crystal	symmetry	system	theory	result	experiment
Li2BeSiTe4	I-4	at 2 GPa	hybrid DFT (HSE06)	calculated smallest direct gap 2.499 eV	-
KPbIrH6	P3m1	-	DFT (r2SCAN)	calculated smallest direct gap 2.550 eV	-
Ga2MgSe2Te2	C2	-	hybrid DFT (HSE06)	calculated smallest direct gap 2.335 eV	-
TiHf2Se6	P-3m1	-	HSE06+D3(BJ)	calculated smallest direct gap 0.661 eV	-
Sc2Se3	P21/m	-	hybrid DFT (HSE06)	calculated smallest direct gap 1.868 eV	Sc2Se3 (Fddd): band gap 2.13 eV
wurtzite-derived Mg2SbN3	Cmc21	-2.4% [001] uniaxial strain	hybrid DFT (HSE06)	calculated smallest direct gap 2.676 eV	-
Al2GeS	I-42d	-	DD-PBE0	calculated smallest direct gap 2.097 eV	-
MgSiPBi	I212121	-	GW (G0W0@r2SCAN)	calculated smallest direct gap 0.942 eV	-
SnAg2BaS2Se2	C2	(001)-plane biaxial strain: -2%	hybrid DFT (HSE06)	calculated smallest direct gap 1.669 eV; energy relative to the unstrained cell 3.254 meV/atom; mean in-plane stress, positive in tension -0.980 GPa	-
TiFe4Si3	P4/mmm	-	hybrid DFT (HSE06)	calculated smallest direct gap 1.125 eV; shear modulus (Hill average) 185.0 GPa; Young's modulus (Hill average) 454.3 GPa; elastic constant C11 521.1 GPa; elastic constant C12 167.7 GPa; elastic constant C13 142.6 GPa	-
PtPd2Cs2Se4	Fmmm	(010)-plane biaxial strain: -1.5%	DFT (r2SCAN)	calculated smallest direct gap 1.392 eV	-
MgInAlO4	R3m	+3% uniaxial strain along [0001]	PBEsol0	calculated smallest direct gap 5.038 eV	-
MgSiN2	I-42d	at 15 GPa	HISS	calculated smallest direct gap 5.691 eV	MgSiN2 (Pna21): smallest direct gap 6.35 eV (film, optical transmittance)
AlB2N3	Imm2	at 10 GPa	GLLB-SC	calculated smallest direct gap 5.620 eV	-
vacancy-ordered double perovskite Rb2PtBr6	Fm-3m	-	DFT (PBEsol)	calculated smallest direct gap 1.085 eV	-
ScSr2O3Cl	P4/nmm	+1.5% [110] uniaxial strain	r2SCANh	calculated smallest direct gap 5.607 eV	-
BeZnS2	P3m1	-1% uniaxial strain along [1-100]	PBEsol0	calculated smallest direct gap 4.986 eV	-
TlRb2CsCl4	P2/m	-	AK13	calculated smallest direct gap 6.250 eV	-
MgCaS2	Cmcm	-	LMBJ	calculated smallest direct gap 4.137 eV	-
CuAcOTe	P4/nmm	+2% biaxial strain in (001), no Poisson relaxation	DD-RSH-CAM	calculated smallest direct gap 2.725 eV	-
V2CdZnCu2O8	C2/m	(001)-plane biaxial strain: +3%	DD-RSH-CAM	calculated smallest direct gap 3.988 eV	-
BeK2GeTe4	I-4	-	DD-r2SCANH	calculated smallest direct gap 2.397 eV	-
NaHSe	R3m	-	DFT (PBEsol)	calculated smallest direct gap 2.374 eV	-
MoBa3O6	C2/m	(010)-plane biaxial strain: +2%	PBE0+SOC	calculated smallest direct gap 4.378 eV	-